First-principles data

In the lab, AlSb (F-43m) shows a bulk modulus of 58.2 GPa (zincblende).
Q: What does TPSS give for B3 AlSb?
A: The bulk elastic modulus is 52 GPa.

Q: What does MACE-MPA-0 (machine-learned potential) give for Y2Sc2AlInP6 (space group P2/m)?
A: The bulk elastic modulus is 89 GPa.

Q: What does PET-OMAD-S (machine-learned potential) give for AlGaNP (space group R3m, No. 160)?
A: The bulk elastic modulus is 116 GPa.

Task: estimate the PET-OMat-S (machine-learned potential) result for CRe$_3$Sn (space group Pm-3m, No. 221).
Answer: bulk elastic modulus 276 GPa

Q: What does PET-OMat-S (machine-learned potential) give for AlGaBi2 (space group P3m1)?
A: The bulk elastic modulus is 36 GPa.

Task: estimate the SevenNet-l3i5 (machine-learned potential) result for MgCu2CoO4 (space group Pm).
Answer: bulk elastic modulus 88 GPa

Q: What does PET-OMAD-S (machine-learned potential) give for Ti3Ta2Al11 (space group P4mm)?
A: The bulk elastic modulus is 113 GPa.

Experimentally, Te (P3121) has a bulk modulus of 23 GPa (298 K, isothermal).
Task: estimate the PBE+D3(BJ) result for Te (space group Pm-3m, No. 221).
Answer: bulk elastic modulus 57 GPa

Task: estimate the optB88-vdW result for HfSe$_2$ (space group Pa-3, No. 205).
Answer: bulk elastic modulus 89 GPa

In the lab, Cu (Fm-3m) shows a bulk modulus of 140 GPa (cold-drawn).
Task: estimate the GGA-PBE result for fcc Cu.
Answer: bulk elastic modulus 139 GPa

Q: What does GGA-PBE give for N$_3$NbTa$_2$ (space group P-6, No. 174)?
A: The bulk elastic modulus is 294 GPa.

Q: What does MACE-MPA-0 (machine-learned potential) give for GeSi$_3$Sn$_2$ (space group Imm2, No. 44)?
A: The bulk elastic modulus is 69 GPa.

Task: estimate the MACE-MPA-0 (machine-learned potential) result for O$_6$SnSr$_2$Zr (space group Fm-3m, No. 225).
Answer: bulk elastic modulus 148 GPa

Q: What does PET-OMAD-S (machine-learned potential) give for AlBAsSb (space group R3m)?
A: The bulk elastic modulus is 80 GPa.

Q: What does MACE-MPA-0 (machine-learned potential) give for CuAu-ordered Ga2PAs (space group P-4m2)?
A: The bulk elastic modulus is 76 GPa.

Q: What does MACE-MPA-0 (machine-learned potential) give for AlO$_7$Si$_2$Y (space group C2, No. 5)?
A: The bulk elastic modulus is 155 GPa.

Q: What does GGA-PBEsol give for N$_3$Nb$_2$Ti (space group I4/mmm, No. 139)?
A: The bulk elastic modulus is 324 GPa.

Q: What does GGA-PBEsol give for AgIO$_6$Sr$_2$ (space group Fm-3m, No. 225)?
A: The bulk elastic modulus is 112 GPa.

Task: estimate the GGA-PBE result for Mg$_2$O$_6$TiZr (space group P4/mmm, No. 123).
Answer: bulk elastic modulus 167 GPa

Task: estimate the EAM (force field) result for Cu$_7$Ni (space group C2/m, No. 12).
Answer: bulk elastic modulus 146 GPa

Q: What does SevenNet-0 (machine-learned potential) give for In6P3AsSb2 (space group Pm)?
A: The bulk elastic modulus is 42 GPa.

Q: What does PET-OMat-S (machine-learned potential) give for MnNiO$_4$Pd$_2$ (space group C2/m, No. 12)?
A: The bulk elastic modulus is 145 GPa.

Q: What does PET-OMat-S (machine-learned potential) give for Au$_2$CuNi$_3$Sn$_6$ (space group P-3m1, No. 164)?
A: The bulk elastic modulus is 92 GPa.

Q: What does SevenNet-l3i5 (machine-learned potential) give for Cu$_2$LuY (space group Fm-3m, No. 225)?
A: The bulk elastic modulus is 73 GPa.

Task: estimate the PET-OMAD-S (machine-learned potential) result for CNTiW (space group R3m, No. 160).
Answer: bulk elastic modulus 292 GPa

As measured, WN (P-6m2) has a bulk modulus of 342 GPa (powder, hydrostatic volume compression).
Task: estimate the GGA-PBEsol result for δ-WN (space group P-6m2).
Answer: bulk elastic modulus 406 GPa

In experiments on PbZr0.5Ti0.5O3 (alloy), the bulk modulus is 76 GPa (ceramic, sample possibly porous).
Q: What does r²SCAN give for O$_6$Pb$_2$TiZr (space group P4mm, No. 99)?
A: The bulk elastic modulus is 108 GPa.

Experimentally, W (Im-3m) has a bulk modulus of 324 GPa.
Task: estimate the WC result for body-centered cubic W.
Answer: bulk elastic modulus 321 GPa

Q: What does PET-OMat-S (machine-learned potential) give for WVO4 (space group Cmmm) (remark: doubtful: it relaxed to a cell whose proportions differ from the given one's by over 8%)?
A: The bulk elastic modulus is 211 GPa.

Q: What does PET-OMAD-S (machine-learned potential) give for Pb3CdSSe3 (space group R3m)?
A: The bulk elastic modulus is 54 GPa.

Task: estimate the SevenNet-0+D3(BJ) (machine-learned potential) result for Cd$_4$S$_2$SeTe (space group P3m1, No. 156).
Answer: bulk elastic modulus 50 GPa

Task: estimate the PET-OMat-S (machine-learned potential) result for Cd$_4$MgO$_5$ (space group I-4m2, No. 119).
Answer: bulk elastic modulus 95 GPa